First-principles data

Task: estimate the MS-PBEl result for Cd4STe3 in Amm2.
Answer: computed minimum direct band gap 0.562 eV

Q: What does DFT-r2SCAN give for KBr3 in P-1?
A: The lowest zone-centre optic mode frequency (negative when imaginary) is 26.03 cm^-1.

As measured, unstrained V2O5 (Pmmn) has a smallest direct gap of 2.3 eV (powder, diffuse reflectance).
Q: What does HSE06+D3(BJ) give for V2O5 in P-1 (-1% uniaxial strain along [100])?
A: The computed minimum direct band gap is 3.602 eV, the energy relative to the unstrained structure is 0.141 meV per atom and the applied uniaxial stress (σ > 0 for tension) is -0.339 GPa.

Q: What does DFT-PBEsol give for TiTaNbIr in F-43m, no. 216 (biaxial ε_∥ = -0.5%, (001) plane)?
A: The DOS within ~0.2 eV of E_F is 0.728 states/eV per atom, the ⟨v_F⟩ is 3.736 10⁵ m/s, the energy relative to the unstrained structure is 0.932 meV per atom and the direction-averaged in-plane stress σ_ip (positive for tension) is -1.988 GPa.

Q: What does SCAN+rVV10 give for HfPt2Se5Te in Cm, no. 8?
A: The heat of formation is -0.7 eV/atom.

Q: What does DFT-r2SCAN give for Y2Ni2Te in P-6m2 (-1% biaxial strain in the (0001) plane)?
A: The DOS within ~0.2 eV of E_F is 1.066 states/eV per atom, the energy relative to the unstrained structure is 1.970 meV per atom and the direction-averaged in-plane stress σ_ip (positive for tension) is -1.400 GPa.

Experimentally, CaMoO4 (I41/a) has a highest zone-centre phonon of 879 cm⁻¹ (spontaneous Raman).
Q: What does DFT-r2SCAN give for powellite (CaMoO4) (remark: without LO-TO splitting)?
A: The top zone-centre optical mode is 895 cm^-1.

Q: What does DFT-PBEsol give for ordered Ta0.5Nb0.5SiC2 in P3m1, no. 156 (biaxial ε_∥ = -1.5%, (10-10) plane)?
A: The lowest zone-centre optic mode frequency (negative when imaginary) is 59.83 cm^-1.

In experiments on AgAlO2 (3-layer polytype, R-3m), the highest zone-centre phonon is 711 cm⁻¹ (powder, Raman).
Q: What does DFT-PBEsol give for β-AgAlO2 (remark: without LO-TO splitting)?
A: The top zone-centre optical mode is 844 cm^-1.

When BaSi2 (high-pressure form, EuGe2 type, P-3m1) is measured, the density is 4.26 g/cm³. When unstrained BaSi2 (P-3m1) is measured, a = 4.061, c = 5.293 Å (polycrystal, powder XRD).
Q: What does DFT-r2SCAN give for trigonal BaSi2 in P-3m1, no. 164 (biaxial ε_∥ = +0.75%, (10-10) plane)?
A: The unit-cell parameter c is 5.418 Å, the density is 4.148 g/cm3, the mean nearest-neighbour distance is 2.736 Å, the shortest Ba nearest-neighbour distance is 3.323 Å, the maximum first-shell Ba–neighbour separation r_max is 3.327 Å and the perpendicular strain ε_⊥ along the (10-10) normal is -0.459 %.

Task: estimate the DFT-PBEsol result for Ba3P2O2Se6 in P-3m1, no. 164 (biaxial ε_∥ = +0.75%, (0001) plane).
Answer: volume 27 Å³/atom

Q: What does DFT-r2SCAN give for ordered Ga0.25In0.75As0.75Sb0.25 in Cm, no. 8?
A: The density is 5.532 g/cm3, the mean nearest-neighbour distance is 2.576 Å, the unit cell dimension a is 14.30 Å, the unit-cell edge length b is 4.325 Å, the unit-cell parameter c is 7.493 Å and the angle β between the conventional lattice vectors a and c is 99.81 °.

Q: What does PET-MAD-S 1.6 (machine-learned potential) give for ordered Ga0.25Al0.75As in P2/m, no. 10?
A: The heat of formation is -0.2 eV/atom.

Task: estimate the DFT-HSE06 result for AuAgIn in P4/nmm.
Answer: computed VBM–CBM gap 0.0 eV

Task: estimate the PET-MAD-S 1.6 (machine-learned potential) result for 6H-SiC in P63mc (+1% biaxial strain in the (10-10) plane, other dimensions held).
Answer: energy relative to the unstrained structure 3.392 meV per atom and direction-averaged in-plane stress σ_ip (positive for tension) 5.146 GPa

Task: estimate the DFT-r2SCAN result for CaPd2Pt2Ag in Imm2, no. 44.
Answer: bulk modulus K 142 GPa

Q: What does DFT-HSE06 give for ScCuCoGa in F-43m, no. 216 (same cell size and shape as ScIrCoGa) (remark: without LO-TO splitting)?
A: The top zone-centre optical mode is 294 cm^-1.

Q: What does r²SCAN+D3(BJ) give for MgGeAs2 in Pna21, no. 33?
A: The computed minimum direct band gap is 1.395 eV.

Task: estimate the rMS-RPBEl result for VWCu2 in Cmmm, no. 65.
Answer: heat of formation 0.2 eV/atom

Task: estimate the r²SCAN+D3(BJ) result for MgPd2Ag in C2/m, no. 12.
Answer: volume 15 Å³/atom

Task: estimate the BEEF-vdW result for W3SnS7Se in P3m1.
Answer: volume 21 Å³/atom

Q: What does PBEsol on HSE06 bands + SOC give for BAl2P2As in P3m1, no. 156?
A: The one-third of the trace of the electron mobility tensor at 300 K is 407.0 cm² V⁻¹ s⁻¹, the electron mobility in the ab plane at 300 K is 433.1 cm² V⁻¹ s⁻¹, the c-axis electron mobility μ_n (300 K) is 354.7 cm² V⁻¹ s⁻¹, the hole mobility μ_h at 300 K (averaged over directions) is 234.5 cm² V⁻¹ s⁻¹, the hole drift mobility μ_p (⊥ c, T = 300 K) is 332.6 cm² V⁻¹ s⁻¹ and the hole mobility along the c axis at 300 K is 38.32 cm² V⁻¹ s⁻¹.

Q: What does DFT-HSE06 give for AgSbTe in C2/c, no. 15?
A: The computed VBM–CBM gap is 0.7 eV.

Q: What does DFT-r2SCAN give for ordered Hg0.5Zn0.5Se0.5Te0.5 in P3m1, no. 156 (remark: without LO-TO splitting)?
A: The top zone-centre optical mode is 220 cm^-1.